trigonal MnFeTe2 [P-3m1, trigonal] by GGA-PBE (remark: doubtful) => density of electronic states g(E) within roughly 0.2 eV on either side of the Fermi level 0.461 states/eV per atom, spin polarization around the Fermi energy 39.11 %
YAlO3 [R-3c] by GGA-PBEsol => average volume per atom 10.1 Å³ per atom [measured: YAlO3 (P63/mmc): volume 12.34 Å³/atom (diffraction)]
trigonal BaAg2S2 [P-3m1, trigonal], point defect K_{Ba}, 16.7% K by GGA-PBEsol => theoretical largest gap near E_F 0.853 eV, theoretical energy separation between the highest filled and lowest empty states 0.000 eV
monoclinic PbCdTeSO6 [Pm, monoclinic] by GGA-PBEsol => mean interatomic distance between sulfur and its 3 nearest neighbouring atoms 1.549 angstrom, mean interatomic distance between tellurium and its 3 nearest neighbouring atoms 1.941 angstrom
trigonal ordered Si0.5Ge0.375Sn0.125 [P3m1, trigonal] by DFT-LDA => density of electronic states g(E) within roughly 0.4 eV on either side of the Fermi level 0.105 states/eV per atom
2H-silicon(10-10) surface, 9.9 Å film, hydrogen-capped by GGA-PBEsol => valence band maximum below the vacuum level 4.53 eV
monoclinic InGa5P3SbAs2 [Pm, monoclinic] by MS2 (remark: doubtful: it includes the strain energy of another functional's geometry) => enthalpy of formation -0.28 eV per atom
rhombohedral ordered La2Hf1.5Zr0.5O7 [R-3m, rhombohedral] by MACE-MPA-0 (machine-learned potential) => isotropic aggregate V_S 3.425 km/s, Debye temperature Θ_D from the average sound velocity 467.0 K
S-phase MgCuAl2(010) surface, 4.6 Å film by GGA-PBEsol => surface energy γ 1.16 J m⁻²
cubic Cu3PtAl12 [Im-3m, cubic] by EAM (force field) => bulk elastic modulus 91 GPa
tungstenite (tungsten disulfide) [P6_3/mmc, hexagonal], under +2.4% of biaxial strain in the (0001) plane by PBE+D3(BJ) => a-axis lattice constant 3.229 angstrom, c 12.05 angstrom [measured: unstrained WS2 (2H, P63/mmc): a = 3.154 Å]
rhombohedral ordered Cd0.5Hg0.5Se0.5Te0.5 [R3m, rhombohedral], point defect In_{Cd}, 1 in 7 by GGA-PBEsol => a-axis lattice constant 4.493 angstrom, c 21.82 angstrom, average distance from the dopant site to its 4 nearest neighbors 2.754 angstrom, change in cell volume per atom 1.165 %
InGaS2 [Pmn21], (100) surface, 3.8 Å film by GGA-PBEsol => surface energy γ 0.27 J m⁻²
cubic ordered CaTe0.75Se0.25 [Pm-3m, cubic], point defect Bi_{Ca} (next to 2 Se and 4 Te), 12.5% Bi by RPBE => largest on-site spin moment 0.644 Bohr magnetons
GeSi3O8 [Cmmm], neutral Si-on-Ge antisite, 48-atom cell, from the pure elements by r²SCAN => energy of formation -3.25 eV
trigonal TiSiC2(11-20) surface [P3m1, trigonal], 6.5 Å film by PET-OMAD-S (machine-learned potential) => surface energy γ 1.98 J m⁻²
In2GaAl2Sb5 [R3m] by PET-MAD-S 1.6 (machine-learned potential) => elastic constant C44 21.27 GPa
trigonal ordered Cd0.5Hg0.5S(11-20) surface [P3m1, trigonal], 8.3 Å film by GLLB-SC => theoretical lowest direct bandgap 2.639 eV
CdCl2-type cobalt chloride by rev-vdW-DF2 => net spin moment 1.00 μB/atom
orthorhombic TiW7(010) surface [Cmmm, orthorhombic], 8.9 Å film by GGA-PBEsol => WF 4.89 eV
orthorhombic ordered TiGa0.5Al0.5 [Pmmm, orthorhombic] by PET-OMAD-S (machine-learned potential) => bulk elastic modulus 114 GPa
α-Ti [P63/mmc], Mo substituting for Ti, 1 in 36 by GGA-PBE => substitution energy E_sub 0.60 eV
tetragonal barium titanate [P4mm, tetragonal], point defect V_{Ti}[0], 30-atom cell, from the pure elements by MACE-MPA-0 (machine-learned potential) => energy of formation 13.56 eV
trigonal VSeTe [P-3m1, trigonal], isolated sheet, 2 layers by rev-vdW-DF2 => density of states at the Fermi energy 0.194 states/eV per atom, spin polarization around the Fermi energy -51.76 %, largest on-site spin moment 0.851 Bohr magnetons